{"compound": "SnGeSi₁₀", "space_group": "Cm, No. 8", "system": "biaxially strained by -3% in the (100) plane", "method": "r2SCAN", "lattice constant a [Å]": 6.852, "lattice constant b [Å]": 11.41, "lattice constant c [Å]": 6.590, "density [g/cm³]": 3.212, "mean distance to the nearest neighbour [Å]": 2.328, "shortest distance from Sn to its first shell of neighbours [Å]": 2.503}
{"compound": "HInO₂", "space_group": "Pmn2₁, No. 31", "system": "+3% [001] uniaxial strain", "method": "PBEsol", "lattice constant a [Å]": 3.273, "lattice constant b [Å]": 4.508, "lattice constant c [Å]": 5.453, "density [g/cm³]": 6.102, "mean distance to the nearest neighbour [Å]": 1.434, "shortest distance from O to its first shell of neighbours [Å]": 1.076, "measured": "HInO2 (Pmn21): a = 3.27, b = 4.56, c = 5.26 Å (diffraction, on the paper's own axes); unstrained HInO2 (Pmn21): density 6.25 g/cm³ (X-ray density)"}
{"compound": "h-boron nitride", "system": "-1% [112̄0] uniaxial strain", "method": "rev-vdW-DF2", "lattice constant a [Å]": 2.511, "lattice constant c [Å]": 6.563, "density [g/cm³]": 2.315, "mean distance to the nearest neighbour [Å]": 1.443, "shortest distance from B to its first shell of neighbours [Å]": 1.443, "longest distance from B to its first shell of neighbours [Å]": 1.450, "measured": "unstrained BN (P63/mmc): a = 2.504, c = 6.66 Å; unstrained BN (hexagonal, P63/mmc): density 2.2 g/cm³"}
{"compound": "Ba2BiSbO6", "space_group": "R-3", "method": "PBEsol", "lattice constant a [Å]": 6.069, "lattice constant c [Å]": 14.62, "density [g/cm³]": 7.489, "mean distance to the nearest neighbour [Å]": 2.179, "shortest distance from Bi to its first shell of neighbours [Å]": 2.312, "longest distance from Bi to its first shell of neighbours [Å]": 2.312, "measured": "a = 6.059, c = 14.781 Å (diffraction)"}
{"compound": "Fe₃Ni₂", "space_group": "C2/m, No. 12", "system": "biaxially strained by +1.2% in the (100) plane", "method": "PBEsol", "lattice constant a [Å]": 11.39, "lattice constant b [Å]": 4.021, "lattice constant c [Å]": 2.452, "density [g/cm³]": 8.623}
{"compound": "ordered Mg₀.₅Zn₀.₅O", "space_group": "R3m, No. 160", "method": "PBE", "lattice constant a [Å]": 3.270, "lattice constant c [Å]": 15.91, "density [g/cm³]": 4.114, "mean distance to the nearest neighbour [Å]": 1.991, "shortest distance from Zn to its first shell of neighbours [Å]": 2.001, "longest distance from Zn to its first shell of neighbours [Å]": 2.012}
{"compound": "BaBiO₂Br", "space_group": "I4mm, No. 107", "system": "-2% [110] uniaxial strain", "method": "PBEsol", "lattice constant a [Å]": 4.025, "lattice constant c [Å]": 13.61, "density [g/cm³]": 6.905, "mean distance to the nearest neighbour [Å]": 2.534, "shortest distance from Bi to its first shell of neighbours [Å]": 2.235, "longest distance from Bi to its first shell of neighbours [Å]": 2.235}
{"compound": "MnCu2", "space_group": "Pnma", "method": "PBE", "lattice constant a [Å]": 5.223, "lattice constant b [Å]": 3.663, "lattice constant c [Å]": 7.889, "density [g/cm³]": 8.010, "mean distance to the nearest neighbour [Å]": 2.561, "shortest distance from Mn to its first shell of neighbours [Å]": 2.525}
{"compound": "orthorhombic LISe", "method": "PBEsol", "lattice constant a [Å]": 7.223, "lattice constant b [Å]": 8.424, "lattice constant c [Å]": 6.817, "density [g/cm³]": 4.479, "mean distance to the nearest neighbour [Å]": 2.543, "shortest distance from In to its first shell of neighbours [Å]": 2.585, "measured": "a = 7.195 Å (powder X-ray diffraction, on the paper's own axes), density 4.47 g/cm³ (orthorhombic)"}
{"compound": "K₂Zn₆O₇", "space_group": "P4₂/mnm, No. 136", "method": "r2SCAN", "lattice constant a [Å]": 10.85, "lattice constant c [Å]": 3.326, "density [g/cm³]": 4.944, "mean distance to the nearest neighbour [Å]": 2.039, "shortest distance from Zn to its first shell of neighbours [Å]": 1.867, "longest distance from Zn to its first shell of neighbours [Å]": 2.035}
{"compound": "ordered GeTe₀.₅Se₀.₅", "space_group": "R3m, No. 160", "method": "PBEsol", "lattice constant a [Å]": 4.047, "lattice constant c [Å]": 40.60, "density [g/cm³]": 6.087, "mean distance to the nearest neighbour [Å]": 2.748, "shortest distance from Ge to its first shell of neighbours [Å]": 2.682, "longest distance from Ge to its first shell of neighbours [Å]": 3.098}
{"compound": "CoPd₃Ni₂", "space_group": "Amm2, No. 38", "method": "PBEsol", "lattice constant a [Å]": 4.298, "lattice constant b [Å]": 2.644, "lattice constant c [Å]": 13.46, "density [g/cm³]": 10.76, "mean distance to the nearest neighbour [Å]": 2.541}